Simulation summary

formula & space group & case & method & remark & result & experimental value \\
\hline
Mn3FeV2Al2 & Fmmm & - & DFT (r2SCAN) & doubtful & volume 13.6 Å³/atom & - \\
ordered Ga0.4Al0.6N & Imm2 & applied [001]–[100] shear of +6.75% & AM05 & - & calculated band gap 2.91 eV & Ga0.4Al0.6N (alloy, P63mc): band gap 5.0 eV (film, 10 K, band-edge photoluminescence peak) \\
HfCuF6 & P-3 & - & DFT (PBEsol) & - & largest spin moment on one atom 0.881 μB; energy relative to the R-3 order 124.9 meV/atom & - \\
CsCl-type AlPd & - & +0.5% uniaxial strain parallel to [111] & r2SCAN+rVV10 & - & density of states within about 0.2 eV of the Fermi level 0.298 states/eV per atom; mean Fermi velocity 11.00 10⁵ m/s; energy relative to the unstrained cell 0.262 meV/atom; uniaxial stress, positive in tension 1.247 GPa & - \\